Computed values

- CsLiOsO4 [I-4]: SOGGA11-X computed band gap 4.10 eV
- Sr<sub>2</sub>WAgO<sub>6</sub> [#12]: DFT (PBEsol) computed band gap 0.00 eV
- Y2MnS4 [Cmc21], spins alternating (001) planes: hybrid DFT (HSE06) computed band gap 1.70 eV
- Ta<sub>4</sub>Co<sub>7</sub>Ag [#166], uniaxially strained by -3% along [1-100]: HSEsol computed band gap 0.00 eV
- C<sub>20</sub>H<sub>20</sub>S<sub>2</sub> [#2], under 0.5 GPa pressure: evGW0@r²SCAN computed band gap 4.67 eV
- ZrTi<sub>2</sub>Pt<sub>3</sub>Si<sub>3</sub> [#156]: M08-SO computed band gap 3.76 eV
- Ti<sub>3</sub>Si<sub>4</sub>C<sub>7</sub> [#160], +2.4% (0001) biaxial strain: hybrid DFT (HSE06) computed band gap 1.65 eV
- ordered Hf<sub>0.5</sub>Ti<sub>0.5</sub>ZrO [#1], under 6 GPa pressure: hybrid DFT (HSE06) computed band gap 0.00 eV
- orthorhombic perovskite calcium zirconate, uniaxially strained by -1.6% along [010]: CAM-B3LYP computed band gap 8.83 eV
- WVO<sub>4</sub> [#109], uniaxially strained by -1.5% along [100]: WC computed band gap 0.00 eV
- ordered WMo<sub>2</sub>Al<sub>0.5</sub>Ga<sub>0.5</sub> [#2], Pmmm site ordering: N12 computed band gap 0.00 eV
- PuPt [#63]: PBEsol+SOC computed band gap 0.00 eV
- YbRuS<sub>3</sub> [#62]: hybrid DFT (HSE06) computed band gap 0.00 eV
- C<sub>52</sub>H<sub>32</sub>N<sub>6</sub> [#2], under 1 GPa pressure: HSE06+D3(BJ) (remark: doubtful: the cell isn't fully relaxed) computed band gap 2.30 eV
- BaSrPCl [R3m]: TM computed band gap 1.23 eV
- Pt<sub>2</sub>Ni<sub>3</sub>In<sub>4</sub> [#156]: hybrid DFT (HSE06) computed band gap 0.00 eV
- PbAs<sub>2</sub>O<sub>6</sub> [#162]: DFT (r2SCAN) computed band gap 2.95 eV
- ordered LaPd<sub>2</sub>Ga<sub>0.5</sub>Al<sub>1.5</sub> [#115]: LDA+SOC computed band gap 0.00 eV
- Si4CSn3 [Cm], at 0.5 GPa: DFT (r2SCAN) computed band gap 0.00 eV
- V2PdAuS4 [P312], +0.5% uniaxial strain along [0001]: DFT (PBEsol) computed band gap 0.00 eV
- AgAlSe2 [Ibam]: hybrid DFT (HSE06) (remark: doubtful: it relaxed to a cell whose proportions differ from the given one's by over 8%) computed band gap 2.75 eV [measured: AgAlSe2 (I-42d): band gap 2.55 eV]
- ReSTe [F-43m]: vdW-DF3-opt2 (remark: doubtful: the gap is so narrow that the bands may be crossed or inverted) computed band gap 0.05 eV
- TiRh<sub>3</sub> [#221]: HSE12s computed band gap 0.00 eV [measured: band gap 0 eV (a metal, no gap)]
- LaInOSe<sub>2</sub> [#39]: DFT (r2SCAN) computed band gap 1.30 eV